Computed values

crystal, symmetry, system, method, result, lab value
Sr3CaO4, Pm-3m, -, PBEsol, density 4.709 g/cm³; mean distance to the nearest neighbour 2.529 Å; lattice constant a 5.058 Å; mean distance from Sr to its 6 nearest neighbours 2.529 Å; mean distance from Ca to its 6 nearest neighbours 2.529 Å, -
L12 AgPt3, -, -, PBEsol, density 18.85 g/cm³; mean distance to the nearest neighbour 2.785 Å; lattice constant a 3.938 Å; mean distance from the Pt site to its 12 nearest neighbours 2.785 Å, a = 3.9 Å (AuCu3 I type (L1_2))
full-Heusler HfNi2Sn, Fm-3m, -, PBEsol, density 11.59 g/cm³; mean distance to the nearest neighbour 2.682 Å; lattice constant a 6.193 Å; mean distance from the Sn site to its 8 nearest neighbours 2.682 Å, "density 11.35 g/cm³ (AlCu2Mn type, powder, X-ray density), a = 6.237 Å (AlCu2Mn type, powder)"
C1 N1 Ru1 Ti1, P3m1, -, PBEsol, density 7.405 g/cm³; mean distance to the nearest neighbour 2.023 Å; lattice constant a 2.856 Å; lattice constant c 5.555 Å; mean distance from the Ru site to its 6 nearest neighbours 2.181 Å, -
Ag1 Nb3, Pm-3m, -, PBEsol, density 9.288 g/cm³; mean distance to the nearest neighbour 2.902 Å; lattice constant a 4.104 Å; mean distance from the Nb site to its 12 nearest neighbours 2.902 Å, -
Al1 Ru3, Immm, -, r2SCAN, density 10.17 g/cm³; mean distance to the nearest neighbour 2.515 Å; lattice constant a 2.904 Å; lattice constant b 4.332 Å; lattice constant c 8.571 Å; mean distance from the Ru site to its first shell of neighbours 2.747 Å, -
LuPd2Sb, Fm-3m, -, PBEsol, density 11.52 g/cm³; mean distance to the nearest neighbour 2.879 Å; lattice constant a 6.648 Å; mean distance from the Sb site to its 8 nearest neighbours 2.879 Å, "a = 6.626 Å (polycrystal, powder X-ray diffraction)"
N1 Na1 O1 Si1, R3m, -, r2SCAN, density 2.060 g/cm³; mean distance to the nearest neighbour 1.772 Å; lattice constant a 3.624 Å; lattice constant c 17.23 Å; mean distance from the Si site to its 2 nearest neighbours 1.559 Å, -
Al1 C1 Mo1 W1, P3m1, -, PBEsol, density 10.25 g/cm³; mean distance to the nearest neighbour 2.307 Å; lattice constant a 2.889 Å; lattice constant c 7.147 Å; mean distance from the Al site to its 6 nearest neighbours 2.758 Å, -
Al2Mo, P4/mmm, -, PBEsol, density 4.429 g/cm³; mean distance to the nearest neighbour 2.646 Å; lattice constant a 4.527 Å; lattice constant c 2.742 Å; mean distance from the Mo site to its 10 nearest neighbours 2.666 Å, -
ScYN2, R3m, -, PBEsol, density 4.197 g/cm³; mean distance to the nearest neighbour 2.131 Å; lattice constant a 3.563 Å; lattice constant c 17.47 Å; mean distance from the Y site to its 4 nearest neighbours 2.230 Å, -
Bi1 K1 Sn1, P63mc, -, PBEsol, density 5.380 g/cm³; mean distance to the nearest neighbour 3.186 Å; lattice constant a 4.484 Å; lattice constant c 13.00 Å; mean distance from the Bi site to its 3 nearest neighbours 2.979 Å, -
NbVSi, P3m1, -, r2SCAN, density 5.946 g/cm³; mean distance to the nearest neighbour 2.449 Å; lattice constant a 3.282 Å; lattice constant c 5.149 Å; mean distance from the Si site to its 6 nearest neighbours 2.473 Å, -
C1 Mo1 N2 Ti2, I4/mmm, -, PBEsol, density 6.670 g/cm³; mean distance to the nearest neighbour 2.109 Å; lattice constant a 3.005 Å; lattice constant c 12.78 Å; mean distance from the Mo site to its 6 nearest neighbours 2.141 Å, -
NaCl-type ScS, -, uniaxial [001] strain of +1.6%, PBEsol, density 3.706 g/cm³; mean distance to the nearest neighbour 2.569 Å; shortest distance from Sc to its first shell of neighbours 2.569 Å; longest distance from Sc to its first shell of neighbours 2.615 Å; mean transverse strain -0.182 %, unstrained ScS (Fm-3m): density 3.66 g/cm³ (x-ray)
CsCl-type LiHg, Pm-3m, -, PBEsol, density 9.957 g/cm³; mean distance to the nearest neighbour 2.822 Å; lattice constant a 3.259 Å; mean distance from the Hg site to its 8 nearest neighbours 2.822 Å, "a = 3.29 Å (CsCl type, 298 K)"